At the PET-OMAD-S (machine-learned potential) level, RbN3 (rubidium azide) [P4/mmm, No. 123] shows an arithmetic mean of the Voigt and Reuss shear moduli of 4.84 GPa, a Hill-averaged Young's modulus of 13.45 GPa, a C11 of 29.80 GPa, a C12 of 10.36 GPa, a C13 of 12.00 GPa and a C33 of 65.82 GPa.

At the PBE+D3(BJ) level, TiS2 [P-3m1] (-1.5% biaxial strain in the (0001) plane) shows an average volume per atom of 17.5 A^3/atom. As measured, unstrained TiS2 (P-3m1) has a volume of 19.14 Å³/atom (diffraction).

According to PET-MAD-S 1.6 (machine-learned potential), BGaInSb3 [Imm2, No. 44] has a bulk modulus B of 58 GPa.

At the PBE level, BaNb2O6Sr [P4/mmm, No. 123] shows an average volume per atom of 13.7 A^3/atom.

According to PBEsol, BaSrNiAsO6 [I-4m2] has an average volume per atom of 11.6 A^3/atom.

At the MS2 level, C2Mo3N4Zr3 [P3m1, No. 156] shows a mean density of states in a window of roughly ±0.4 eV centred on EF of 0.444 states/eV per atom.

According to PBEsol, Al2GaInSe6 [R3, No. 146] (+2% uniaxial strain along [11-20]) has an average lateral strain of -0.600 %.

At the PBEsol level, Ta2VC3 [P-6] shows an average volume per atom of 11.0 A^3/atom.

At the PBE level, Pb2SSe [R-3m] shows an average volume per atom of 28.6 A^3/atom.

According to PBE, IrSi2Tb [Immm, No. 71] (-3% uniaxial strain along [100], other dimensions held) (remark: doubtful: the cells may be in different spin or electronic states, so their differences needn't come from the stated change) has a mean density of states in a window of roughly ±0.4 eV centred on EF of 1.316 states/eV per atom, a near-EF spin polarization of -73.11 %, a maximum atom-resolved spin moment of 5.960 Bohr magnetons and a strain energy of 12.69 meV atom⁻¹.

According to r²SCAN, a sheet of MoReS4 (+0.8% biaxial strain in its plane) (remark: doubtful: the average over energy may be far from the value at the Fermi level itself, and can even change the other way) has a mean density of states in a window of roughly ±0.2 eV centred on EF of 0.550 states/eV per atom.

According to PBEsol, BaCaHfO6Zr [I-4, No. 82] has an electron band mass of 0.94 m0.